First-principles data

crystal	symmetry	case	functional	remark	result	experimental value
Ga₄In₃P₂As₅	R3m	-	DFT-PBEsol	-	volume 24.2 Å³ per atom	-
NbSi	Cmmm	-	optB88-vdW	-	volume 16.2 Å³ per atom	-
TiCo₂Ca₃O₈	P2₁	-	PBE+U	-	largest spin moment on one atom 3.060 μB	-
CsCl-type iron monoaluminide	-	+2% uniaxial deformation along [001]	DFT-PBE	-	density of states within about 0.2 eV of the Fermi level 1.115 states/eV per atom; mean Fermi velocity 2.978 10⁵ m/s; spin polarisation near the Fermi level -78.49 %; largest spin moment on one atom 0.825 μB; energy relative to the unstrained cell 2.287 meV/atom; uniaxial stress, positive in tension 2.791 GPa	unstrained FeAl (Pm-3m): ordered moment = 0 μB (for Fe)
copper(I) gallium oxide	I4mm	-	optB88-vdW	-	density of states within about 0.2 eV of the Fermi level 0.495 states/eV per atom; mean Fermi velocity 3.514 10⁵ m/s	-
Ga₂Se₂Te	-	two-dimensional crystal	DFT (r2SCAN)	-	density of states within about 0.2 eV of the Fermi level 0.243 states/eV per atom	-
ordered MoReS₂.₅Se₁.₅	Pm	+1.6% uniaxial deformation along [010]	PBE+D3(BJ)	-	longest distance from Mo to its first shell of neighbours 2.571 Å; mean transverse strain -0.397 %	-
Cd₃SSe₂	Cm	-1% uniaxial deformation along [001]	MACE-MPA-0 (machine-learned potential)	-	energy relative to the unstrained cell 0.521 meV/atom; uniaxial stress, positive in tension -0.575 GPa	-
Be₂LiSiGe	P4/nmm	biaxially strained by -1% in the (001) plane	DFT-PBE	doubtful	density of states within about 0.2 eV of the Fermi level 0.209 states/eV per atom	-
Zn₃GeO₄	Cm	-	r2SCAN+rVV10	-	density 5.726 g/cm³; mean distance to the nearest neighbour 1.966 Å; lattice constant a 5.699 Å; lattice constant b 3.292 Å; lattice constant c 10.46 Å; β of the conventional cell 100.4 °	-
SbGaS₂Te	Imm2	-	hybrid DFT (HSE06)	-	calculated band gap 0.40 eV	-
SnTiPb₂O₆	I4/m	-	SCAN	-	mean electron mass 0.33 electron masses	-